Computed values

HfSnPtSe6 [Cm] | r2SCAN+D3(BJ) | V/N: 24.4 Å^3/atom
Ti4SnPN2 [#187], (11-20) surface plane, 4.7 Å thick | rev-vdW-DF2 | WF: 3.81 eV
MgScAu2 [#194], neutral Au vacancy, relative to the pure elements, supercell of 32 atoms | PBEsol | defect formation enthalpy ΔHf: 1.65 eV
indium sulfide [#55], 2D sheet, 2 layers thick | HISS | electron affinity χ: 4.34 eV
CaPtH4 [#71], (1 0 0) surface plane, 3.9 Å thick | HSE06 | electron affinity χ: 3.04 eV
CrNbF6 [#123] | PET-OMat-S (machine-learned potential) (remark: doubtful: it relaxed to a cell whose proportions differ from the given one's by over 8%) | V/N: 18.4 Å^3/atom [observed: CrNbF6 (I4/mmm): volume = 16.22 Å³/atom (293 K, diffraction)]
TaRhP [#157], neutral interstitial C atom, relative to the pure elements, supercell of 27 atoms | TM (remark: doubtful: it includes the strain energy of another functional's geometry) | defect formation enthalpy ΔHf: 1.82 eV
ordered In0.25Al0.75P [#115], Ga at the Al position (site 1 of 2), 1 in every 12 substituted | r²SCAN | lattice parameter along the a axis: 3.944 angstrom | c lattice constant: 11.18 angstrom | average distance from the dopant site to its 4 nearest neighbors: 2.381 angstrom | change in cell volume per atom: -0.058 %
Mg2Rh3Si [Cmmm], (010) surface, 12.7 Å film | PBEsol | WF: 4.51 eV
V5Ru2 [#12], (1 0 0) surface plane, 9.3 Å thick | r²SCAN | WF: 3.99 eV
Ni4Au2Sn7 [#12] | r²SCAN | near-Fermi-level density of states (DOS, window half-width ≈ 0.4 eV): 0.353 states/eV per atom
Ti2MnIn [#123] | HSE06 | theoretical energy gap: 0.00 eV